Calculated properties

rock-salt BaTe (Fm3̄m, No. 225), +1.5% [001] uniaxial strain, lateral dimensions fixed / DFT (LDA) / calculated band gap: 1.45 eV
GaSrSiH (P3m1, No. 156), same cell size and shape as BaGaSiH / GW (G₀W₀@LDA) / calculated smallest direct gap: 1.213 eV
cooperite (PtS), -1.5% biaxial strain parallel to (001) / DFT (PBEsol) / lowest optical phonon at the zone centre (negative if imaginary): 106.9 cm⁻¹
Hf2TiC2N (P3m1) / PET-OMAD-S (machine-learned potential) / lowest optical phonon at the zone centre (negative if imaginary): 117.0 cm⁻¹
Ru₂YP₂ (I4/mmm, No. 139) / PET-OMAD-S (machine-learned potential) / elastic constant C44: 103.7 GPa / Poisson's ratio (Hill average): 0.244 / longitudinal speed of sound in a polycrystal: 6.263 km/s / transverse speed of sound in a polycrystal: 3.644 km/s / elastic Debye temperature: 485.6 K
NaCl-type SrSe / DFT (PBEsol) / volume: 29.7 Å³/atom; vs experiment: volume = 30.23 Å³/atom (diffraction)
TiNbN2 (P-3m1) / PET-MAD-S 1.6 (machine-learned potential) / bulk modulus: 244 GPa
sphalerite ZnSe, +0.75% biaxial strain parallel to (001) / r2SCAN+D3(BJ) / mean electron mass: 0.13 m_e; vs experiment: unstrained ZnSe (cubic, F-43m): electron mass = 0.16 m_e
ordered ZnTe₀.₂₅Se₀.₇₅ (P4̄3m, No. 215) / PET-OMAD-S (machine-learned potential) / bulk modulus: 58 GPa
SnAuPdSb (P3m1, No. 156) / DFT (r2SCAN) / energy of formation: -0.28 eV/atom
NbRu2Ir (P4/mmm) / DFT (PBEsol) / energy of formation: -0.33 eV/atom
alpha-GeTe, +1% biaxial strain parallel to (0001) / PET-OMAD-S (machine-learned potential) / volume: 26.3 Å³/atom; vs experiment: unstrained GeTe (Fm-3m): volume = 27.27 Å³/atom (diffraction)
ordered BeTe₀.₅Se₀.₅ (P4̄m2, No. 115) / DFT (PBEsol) / calculated band gap: 1.70 eV
vacancy-ordered double perovskite Rb2TeBr6 (Fm-3m) / HSE06@PBE / calculated band gap: 2.49 eV; vs experiment: optical gap = 2.07 eV (powder, UV-visible absorption edge)
hexagonal Na3Sb (P63/mmc) / DFT (PBEsol) / mean electron mass: 0.07 m_e
O3-CoNaO₂ (R3̄m, No. 166), pressurized to 7.5 GPa / DFT (LDA) / calculated band gap: 0.84 eV